PBE gives FeSi-type RuSi (P213) (remark: without LO-TO splitting) a highest Γ-point phonon frequency of 434 cm-1.

r2SCAN gives Y₂InN₃ (P3̄m1) (remark: without LO-TO splitting) a highest Γ-point phonon frequency of 577 cm-1.

PET-OMat-S (machine-learned potential) predicts that rhombohedral La₂MnCoO₆ (remark: without LO-TO splitting) has a highest Γ-point phonon frequency of 613 cm-1. Experimentally, La2MnCoO6 (P21/c) has a highest zone-centre phonon of 646 cm⁻¹ (polycrystal, 300 K, Raman).

r2SCAN gives fluorite-type LuH2 (Fm-3m) (+1.5% biaxial strain in the (110) plane) (remark: without LO-TO splitting) a highest Γ-point phonon frequency of 1202 cm-1. In the lab, unstrained LuH2 (Fm-3m) shows a highest zone-centre phonon of 1200 cm⁻¹ (powder, Raman spectroscopy).

PET-OMat-S (machine-learned potential) predicts that CdCuO₂ (P4̄m2) (remark: without LO-TO splitting) has a highest Γ-point phonon frequency of 517 cm-1.

PBEsol+D3(BJ) predicts that antifluorite Li₂Te (Fm3̄m) (+2.25% uniaxial strain along [001], other dimensions held) (remark: without LO-TO splitting) has a highest Γ-point phonon frequency of 352 cm-1.

SevenNet-0 (machine-learned potential) gives Rb₄GeS₄ (P4̄3m) (remark: without LO-TO splitting) a highest Γ-point phonon frequency of 317 cm-1.

PET-OMAD-S (machine-learned potential) gives AgI (Fm-3m) (remark: without LO-TO splitting) a highest Γ-point phonon frequency of 69 cm-1. As measured, AgI (P63mc) has a highest zone-centre phonon of 112 cm⁻¹ (nanostructure, Raman scattering).

PET-OMAD-S+D3(BJ) (machine-learned potential) predicts that ordered WSe₀.₅Te₁.₅ (P3m1) (remark: without LO-TO splitting) has a highest Γ-point phonon frequency of 279 cm-1.

MACE-MPA-0 (machine-learned potential) gives Fe4CoMn2Ni (R3m) (remark: without LO-TO splitting) a highest Γ-point phonon frequency of 233 cm-1.

PET-OMat-S+D3(BJ) (machine-learned potential) predicts that marcasite-type RuSb₂ (remark: without LO-TO splitting) has a highest Γ-point phonon frequency of 254 cm-1.

vdW-DF2 gives ScF₃ (Pm3̄m) (remark: without LO-TO splitting) a highest Γ-point phonon frequency of 461 cm-1. In the lab, ScF3 (Pm-3m) shows a highest zone-centre phonon of 520 cm⁻¹ (powder, infrared absorption band).